At the DFT (PBEsol) level, a neutral Al vacancy (2-fold site) in Al₉PdCoEu [P6̄m2] (24-atom host supercell) shows a largest shift of a host atom of 0.191 Å.
According to HSE06@PBE, the (100) surface of GaB2N3 [Imm2] (5.4 Å film) has a calculated band gap of 3.6 eV.
At the AM05 level, Ga incorporated on the Sn sublattice in ordered Sn₀.₅Si₀.₅O₂ [C222₁] (1 out of 4) shows a net spin moment of the cell of 1 μB and a largest spin moment on one atom of 0.159 μB.
At the DFT (PBEsol) level, AlCuCo [F4̄3m] shows a volume of 14 Å³/atom.
At the DFT (PBEsol) level, a neutral Ta vacancy (site 1 of 2) in Ta₄ZrC₅ [C2/m] (supercell size: 30 atoms, reference: pure elements) shows a formation energy of 5.2 eV.
According to PET-OMat-S (machine-learned potential), cubic TiSrO₃ has a volume of 12 Å³/atom. When TiSrO3 (Pm-3m) is measured, the volume is 11.91 Å³/atom (diffraction).
According to DFT (PBEsol), a neutral Sb interstitial in AlSb [Cmc2₁] ((112̄0)-oriented, in-plane biaxial strain of +0.5%, supercell size 32 atoms) (remark: doubtful) has a net spin moment of the cell of 0.005 μB and a largest spin moment on one atom of 0.001 μB.
According to PBE+D3(BJ), SnHfS₄ [C2/m] has a lattice constant a of 13.12 Å, a lattice constant b of 3.627 Å, a lattice constant c of 6.365 Å, a density of 5.276 g/cm³, a mean distance to the nearest neighbour of 2.551 Å and a β of the conventional cell of 117.8 °.
According to r²SCAN+rVV10, a (11-20) film of ZrB2 (about 9 Å thick) has a density of states within about 0.2 eV of the Fermi level of 0.402 states/eV per atom.
At the DFT (PBE) level, Ti₅CN₄ [Immm] shows a formation energy of -1.6 eV/atom.
According to vdW-DF-C09, TiMg₂SiO₆ [R3] has a calculated widest gap near the Fermi level of 3.485 eV and a calculated gap between filled and empty levels of 3.485 eV.
According to DFT (PBE), the (100) surface plane of NiPdGe [P4/nmm] (9.1 Å slab) has a work function of 4.6 eV.
At the DFT (PBE) level, TaN [P-6m2] shows a formation energy of -1.2 eV/atom. Measurements on TaN (hexagonal) find a formation enthalpy of -252.5 kJ/mol.
At the PET-MAD-S 1.6 (machine-learned potential) level, NaAsF6 [Fm-3m] shows a formation energy of -2.6 eV/atom.
According to DFT (PBEsol), the (100) surface of monoclinic GaAlO3 [C2/m] (5.9 Å film) has an ionization potential of 7.2 eV.
According to r2SCAN meta-GGA, a slab cut parallel to the (100) plane of WNbO₄ (film thickness ca. 11 Å, Miller indices {110} referred to the underlying tetragonal lattice) has a density of states within about 0.2 eV of the Fermi level of 0.476 states/eV per atom.
According to DFT (PBEsol), a neutral Cs vacancy in CsSi [Cmcm] (Cs-rich environment, 36 atoms per supercell) has a formation energy of 1.1 eV.
At the vdW-DF-C09 level, Cu incorporated on the Zn sublattice in ZnMg₂O₃ [P3̄m1] (1 out of 6) shows a calculated gap between filled and empty levels of 0.349 eV.
According to DFT (PBEsol), the (110) surface plane of sphalerite-type CdSe (11.0 Å slab) has an ionization potential of 5.7 eV. When CdSe (phase not stated) is measured, the ionisation energy is 6.62 eV (single crystal, (110) face, 1x1 surface).
At the PBE+D3(BJ) level, Ge₅SnSiC₅ [Pm] shows a density of states within about 0.4 eV of the Fermi level of 0.131 states/eV per atom.
According to MACE-MPA-0 (machine-learned potential), the (112̄0) surface plane of CSi₃ [R3m] (8.3 Å slab) has a surface energy of 0.9 J/m2.
According to DFT (PBE), the (110) surface of chalcopyrite CuInS2 [I-42d] (5.8 Å film) (remark: doubtful: it includes the strain energy of another functional's geometry) has a surface energy of 0.5 J/m2.
At the DFT (PBE) level, In incorporated on the Mg sublattice in wurtzite MgTe (1 out of 18) shows a lattice constant a of 4.630 Å, a lattice constant c of 7.527 Å, a mean distance from the doped site to its 4 nearest neighbours of 3.007 Å and a change in volume per atom of 1.330 %.
At the MACE-MPA-0 (machine-learned potential) level, neutral Y on the Sc site (site 2 of 4) in Al₂Sc₄YN₇ [Cm] (supercell size: 42 atoms, reference: pure elements) shows a formation energy of 0.9 eV.